Compound & Symmetry & Theory & Calculated E_g^SOC [eV] & lab value \\
\hline
Ca2Ir2AlSn3 & Cm & DFT-r2SCAN & 0.00 & - \\
tetragonal Y4ZrSb5 & I4/m & r2SCAN+rVV10 & 0.00 & - \\
rhombohedral BiSb2Te4 & R-3m & r2SCAN+rVV10 & 0.00 & - \\
orthorhombic PdTe2 & Cmc2_1 & DFT-HSE06 & 0.00 & PdTe2 (P-3m1): band gap 0 eV (a metal, no gap) \\
tetragonal Ti2Mn2Ir2AlSi & P-4m2 & DFT-r2SCAN & 0.00 & - \\
orthorhombic Nb6Pd5Au & Immm & DFT-r2SCAN & 0.00 & - \\
Pd2PtAl & I4/mcm & DFT-r2SCAN & 0.00 & - \\
cubic EuIr2 & Fd-3m & DFT-r2SCAN & 0.00 & band gap 0 eV (a metal, no gap) \\